First-principles data

With rVV10, we obtain for a two-dimensional (2D) nanosheet of B2 F8 Mg1 in #12 (1 ML) a valence band maximum below the vacuum level of 10.73 eV.

With optB86b-vdW, we obtain for a Ni atom occupying a Cu lattice site (Ni_Cu) in Al3 Cu1 Rh4 in #47 (1/4 substitution) (remark: doubtful: it includes the strain energy of another functional's geometry) an energy of substitution of 0.18 eV.

With r2SCAN+D3(BJ), we obtain for Cl1 Mo6 Se15 Ta2 in #8 an a-axis lattice constant of 11.56 Å, a unit-cell edge length b of 6.675 Å and a cell parameter along the c axis of 12.72 Å.

With LDA, we obtain for the (110) facet of Be1 C1 N2 in #122 (slab thickness = 8.1 Å) (remark: doubtful: it includes the strain energy of another functional's geometry) a γ_surf of 0.59 J m-2.

With r²SCAN, we obtain for the (10-10) surface of Sc2Ni3Si in P63/mmc (8.6 Å film) a mean nearest-neighbour (NN) spacing of 2.484 Å, a slab thickness between the outermost nuclei of 7.272 Å and a shortest nearest-neighbor distance of 2.309 Å.

With r²SCAN, we obtain for S2 Se3 Te1 Zn6 in #8 an a-axis lattice constant of 13.24 Å, a unit-cell edge length b of 4.000 Å and a cell parameter along the c axis of 11.26 Å.

Calculations on a neutral missing Pd atom (v_Pd) (site 3 of 5) in Nb1 Pd12 Sc3 in #123 (32-atom supercell, elemental reference states) with r2SCAN+D3(BJ)-ATM yield a defect formation enthalpy ΔH_f of 2.13 eV.

With HSE, we obtain for C2 Si3 Sn3 in #25 a calculated energy band gap of 0.00 eV.

With r²SCAN, we obtain for N6 Sc1 Y5 in #12 a reciprocal of the direction-averaged inverse hole effective mass of 0.385 mₑ.

With AM05, we obtain for the (112̄0) facet of Au1 Co2 Cu3 Sn6 in #149 (slab thickness = 3.5 Å) a workfunction of 4.35 eV.

Calculations on Ba2MoWO6 in Fm-3m with LAK yield a net magnetization of 0.20 μ_B/atom.

With r²SCAN, we obtain for a neutral P interstitial (Pᵢ) in Mg1 O10 P2 V2 in #12 (30-atom supercell) a total magnetic moment per cell of 7 μB and a highest spin moment of any atom of 1.962 μB.

Calculations on the (100) facet of As1 Be2 P1 Sr1 in #107 (slab thickness = 5.6 Å) with HSE (remark: doubtful: the cells may differ in a second way, such as a distortion that only some of them made, so their differences needn't come from the stated change) yield a calculated direct band gap of 0.337 eV.

Calculations on langasite-type Pb₃Mn₃P₂TeO₁₄ with HSE (remark: not the ground state) yield a calculated largest E_g near the Fermi energy of 3.478 eV, a calculated highest occupied to lowest unoccupied eigenvalue gap of 3.478 eV and a highest spin moment of any atom of 4.289 μB.

Calculations on H12 Li1 Na3 O24 Si8 in #1 with MACE-MPA-0 (machine-learned potential) yield a shear sound speed (polycrystalline) of 3.613 km s⁻¹ and a Debye temperature from elastic constants of 533.6 K.

With TM, we obtain for Al3 Ge1 W2 in #38 a D(E) averaged from about 0.4 eV below to about 0.4 eV above E_F of 0.657 states/eV per atom.

With SevenNet-0 (machine-learned potential), we obtain for Al2 Co1 Cu2 Pt1 Zr2 in #115 a mean atomic volume of 15.3 Å³ per atom.

With GGA-PBEsol, we obtain for a (001) slab of Cu3 Sn1 (thickness of about 10 Å, with substitution of the outermost Sn by Al) a calculated energy band gap of 0.00 eV.

With HSE, we obtain for Br6 Li2 Re1 in #162 (remark: not the ground state) a highest spin moment of any atom of 2.661 μB.

With SOGGA, we obtain for the (100) facet of Al1 P1 Ru2 in #63 (slab thickness = 6.1 Å) (remark: doubtful: it includes the strain energy of another functional's geometry) a γ_surf of 2.43 J m-2.

With r²SCAN, we obtain for Al1 C1 Cr1 Zr1 in #187 an a-axis lattice constant of 3.132 Å and a cell parameter along the c axis of 13.74 Å.

As measured, PdTe (P63/mmc) has a volume of 21.17 Å³/atom (diffraction). With SOGGA, we obtain for kotulskite (palladium monotelluride) in #194 a mean atomic volume of 20.7 Å³ per atom.

Calculations on B8 Nb3 Ta3 in #2 with HSE yield a calculated energy band gap of 0.00 eV.

With HISS, we obtain for a Li atom occupying a Cu lattice site (Li_Cu) in Cu3 Ti1 in #194 (1/18 substitution) a D(E) averaged from about 0.4 eV below to about 0.4 eV above E_F of 0.535 states/eV per atom.

With GGA-PBEsol, we obtain for a neutral Al interstitial (Alᵢ) in Al1 Nb1 Pd5 in #123 (28-atom supercell, elemental reference states) a defect formation enthalpy ΔH_f of -0.52 eV.

Calculations on NbAu6Ni in P4/mmm with LDA yield a D(E) averaged from about 0.4 eV below to about 0.4 eV above E_F of 1.205 states/eV per atom and a highest spin moment of any atom of 0.000 μB.

Calculations on the (001) facet of monoclinic sodium antimony disulfide in #15 (slab thickness = 5.7 Å) with GGA-PBEsol yield a γ_surf of 0.22 J m-2.

Calculations on I substituting for Se in a sheet of PtSSe (1 in 12) with MACE-MPA-0 (machine-learned potential) yield an energy of substitution of 0.34 eV.

With GGA-PBEsol, we obtain for Ag1 Mg1 P1 in #216 an E_f of -0.35 eV atom⁻¹.

Calculations on LiYI2Br2 in P2/m with HSE06+D3 yield a calculated energy band gap of 3.42 eV.

With PBEsol+D3(BJ), we obtain for Ag1 Al1 O4 Zn2 in #42 a calculated energy band gap of 0.19 eV.

Calculations on Cs4 O4 Rh1 in #12 with r2SCAN+D3(BJ)-ATM yield an E_f of -1.32 eV atom⁻¹.